| Formula | Space group | Case | Method | Result | measured |
|---|---|---|---|---|---|
| theta-Al2O3 | - | +3.6% uniaxial strain along [100], other dimensions held | BEEF-vdW | electron effective mass m* 0.37 mₑ | - |
| ZnY2GeN4 | I-42m, #121 | - | GGA-PBEsol | E_f -0.8 eV per atom | - |
| Mo4W5 | C2/m, #12 | -3% biaxial strain in the (001) plane, other dimensions held | EAM (force field) | strain energy per atom 63.69 meV/atom; mean in-plane stress σ_∥ (positive = tensile) -22.70 GPa | - |
| TiSnPtS6 | P3m1, #156 | +0.8% biaxial strain in the (0001) plane | rev-vdW-DF2 | computed direct gap E_g,dir 0.272 eV | - |
| Sc8Au6ZnIn | C2/m, #12 | - | GGA-PBEsol | electronic DOS in a window of about ±0.4 eV centered on the Fermi energy 0.836 states/eV per atom | - |
| SrCa2MoN4 | Pmn21, #31 | at 2 GPa | HSE | a 7.808 Å; unit cell dimension b 6.434 Å; cell length c 5.413 Å; mass per unit volume 3.905 g/cc; ⟨d_NN⟩ 2.022 Å; shortest Sr nearest-neighbour distance 2.405 Å | - |
| Be3Cd3SeTe5 | P3m1, #156 | - | SCAN+rVV10 | E_f -0.4 eV per atom | - |
| TiB4 | Immm, #71 | - | GGA-PBEsol | computed bandgap 0.0 eV | - |
| ScHI2 | R3m, #160 | - | rVV10 | lowest q = 0 optical phonon frequency ν_opt (minus sign if imaginary) 72.90 cm^-1 | - |
| β-InSe | P63/mmc, #194 | at 0.5 GPa | evGW0@PBEsol | computed bandgap 1.2 eV | InSe (P63/mmc) at ambient pressure: band gap = 1.34 eV (12 K, photoluminescence) |
| WTi3S4Se4 | R3m, #160 | - | SevenNet-l3i5 (machine-learned potential) | E_f -1.0 eV per atom | - |
| AuCu2GaS4 | C2, #5 | - | r²SCAN | mass per unit volume 5.681 g/cc; ⟨d_NN⟩ 2.291 Å | - |